Calculated properties

YZn$_3$ [Pnma] was studied in DFT-r2SCAN, where its volume per atom equals 18.1 Å^3/atom. Experimentally, it has a volume of 18.62 Å³/atom (diffraction). NiHg [Pm$\bar{3}$m] was studied in DFT-r2SCAN, where its volume per atom equals 15.1 Å^3/atom. Measurements on NiHg (P4/mmm) find a volume of 13.98 Å³/atom (diffraction).